When BaSb4O6 in P4/mmm is calculated with SCAN+rVV10, the density of electronic states g(E) within roughly 0.4 eV on either side of the Fermi level is 0.126 states/eV per atom. We ran SCAN+rVV10 on ZrW2C2 in Immm (remark: doubtful: it includes the strain energy of another functional's geometry) and found that its ΔH$_f$ is -0.27 eV atom⁻¹. When TiNbSn$_2$As$_2$ in P4mm, no. 99 is calculated with rev-vdW-DF2, the computed electronic band gap is 0.00 eV. When Gd$_{10}$CoSnSb$_4$ in I422, no. 97 is calculated with PBE+U, the ΔH$_f$ is -0.72 eV atom⁻¹. We ran HSE06 on Na$_4$Y$_2$ScInTe$_8$ in C2/m, no. 12 and found that its computed electronic band gap is 0.29 eV. We ran HSE06 on ReWCr$_{10}$ in P-1, no. 2 and found that its ΔH$_f$ is 0.87 eV atom⁻¹. When PdNi$_5$ in P-62m, no. 189 is calculated with MS-B86bl, the density of electronic states g(E) within roughly 0.2 eV on either side of the Fermi level is 1.128 states/eV per atom, the spin polarization near the Fermi level is -73.93 % and the maximum local spin moment is 0.772 μB. We ran PBEsol on BaRuPtO6 in P-31m and found that its average volume per atom is 14.8 Å3/atom. When tetraarsenic triselenide in R-3m, no. 166 is calculated with HSE06+D3(BJ) (remark: doubtful: it includes the strain energy of another functional's geometry), the ΔH$_f$ is -0.04 eV atom⁻¹. When AlGaNi₆Si₄ in P6/mmm is calculated with rVV10, the ΔH$_f$ is -0.40 eV atom⁻¹. When β-acetonitrile (C$_2$H$_3$N) (under 6 GPa) is calculated with DD-PBE0, the computed electronic band gap is 8.86 eV. We ran HSE06+D3(BJ) on ZnSeO4 in I41/a (+1.5% uniaxial strain along [100], other dimensions held) and found that its energy at which optical absorption first reaches 10 per micrometre is 5.447 eV, its reflectivity R(λ = 589 nm) is 9.330 %, its 589 nm refractive index is 1.880, its k (589 nm) is 0.000, its 193 nm refractive index is 2.196 and its k (193 nm) is 0.375. We ran EV93 on CdTiVO4 in Cm (on the lattice of MnTiVO4) and found that its density of electronic states g(E) within roughly 0.2 eV on either side of the Fermi level is 0.295 states/eV per atom, its spin polarization near the Fermi level is 41.53 % and its maximum local spin moment is 2.125 μB. When KLaBr4 in P4/mmm is calculated with RS-DDH, the computed electronic band gap is 5.22 eV. We ran r2SCAN on Al$_3$B$_3$N$_3$P$_2$As in P1, no. 1 (remark: doubtful: the result may have an error that comes from the set-up or the analysis) and found that its average distance from the B site to the atoms in its nearest-neighbour shell is 1.732 Å. In the lab, InAs0.50Sb0.50 (alloy, zinc blende, F-43m) shows a band gap of 0.11 eV (film, 5 K, magneto-infrared transmission). When In2AsSb in P4/nmm (started as Pmmn) is calculated with HSE06, the computed electronic band gap is 0.00 eV. When Sc4AsO4 in I4/m is calculated with MACE-MPA-0 (machine-learned potential) (remark: without LO-TO splitting), the highest optical phonon frequency at Γ is 403 cm⁻¹. When Sc$_3$CuGa$_3$Ge$_2$ in P-62m, no. 189 is calculated with PBEsol, the density of electronic states g(E) within roughly 0.2 eV on either side of the Fermi level is 0.484 states/eV per atom. When Ge$_9$Si in I-4, no. 82 is calculated with GFN1-xTB (tight binding), the isotropic shear modulus μ (Hill approximation) is 34.13 GPa, the isotropic Young's modulus in the Voigt–Reuss–Hill (VRH) scheme is 87.78 GPa, the c$_{11}$ is 109.0 GPa, the c$_{12}$ is 45.63 GPa and the c$_{13}$ is 50.35 GPa. We ran SevenNet-l3i5 (machine-learned potential) on CdZn4SeTe4 in Cm (+3.6% shear strain between [0001] and [1-100]) and found that its E(ε) − E(0) is 1.836 meV per atom and its shear stress component is 0.549 GPa. Measurements on Ta (P-421m) find a volume of 18.44 Å³/atom (295 K, diffraction). When tantalum in Cccm, no. 66 is calculated with OFR2, the average volume per atom is 18.2 Å3/atom. We ran PET-OMat-S (machine-learned potential) on AcRuCoO$_6$ in P-31c, no. 163 and found that its bulk modulus is 128 GPa. When CF4 (C2/c) at ambient pressure is measured, the volume is 13.32 Å³/atom (diffraction). We ran rVV10 on α-CF4 in C2/c (at 4 GPa) and found that its average volume per atom is 10.3 Å3/atom. We ran PET-OMat-S (machine-learned potential) on TiMoCo5Pt in Pmm2 and found that its average volume per atom is 12.1 Å3/atom. We ran PBEsol on Ta$_2$Nb$_2$VC$_5$ in R3m, no. 160 (+1.5% biaxial strain parallel to (0001), zero out-of-plane strain) and found that its density of electronic states g(E) within roughly 0.2 eV on either side of the Fermi level is 0.390 states/eV per atom and its average of the two in-plane principal stresses (tension taken as positive) is 10.64 GPa. We ran HSE06+D3(BJ) on C$_2$H$_{12}$Ga$_2$N$_2$ in P2$_1$/c, no. 14 (under 2 GPa) and found that its electron effective mass is 1.49 m₀. When Mg$_2$MoInO$_6$ in R3, no. 146 (biaxially strained by -1% in the (0001) plane) is calculated with PBEsol, the net spin moment is 0.10 μ_B/atom. When Co$_2$Cu$_4$Al$_5$In$_3$ in C2, no. 5 is calculated with PBEsol+DMFT, the computed electronic band gap is 0.00 eV. We ran optPBE-vdW on Nb$_2$WAl in P4/mmm, no. 123 and found that its elastic Debye temperature θ$_D$ is 350.1 K. We ran r2SCAN on PtPdV$_6$Si$_4$ in Pm, no. 6 (-3% uniaxial strain parallel to [010]) and found that its density of electronic states g(E) within roughly 0.4 eV on either side of the Fermi level is 0.701 states/eV per atom, its E(ε) − E(0) is 4.265 meV per atom and its σ (uniaxial, tension positive) is -2.688 GPa. We ran SevenNet-l3i5 (machine-learned potential) on CdGeTeO$_6$ in P312, no. 149 and found that its ΔH$_f$ is -1.28 eV atom⁻¹. We ran r2SCAN on Ti$_4$FeZn in P4/mmm, no. 123 (remark: doubtful: it includes the strain energy of another functional's geometry) and found that its ΔH$_f$ is -0.15 eV atom⁻¹.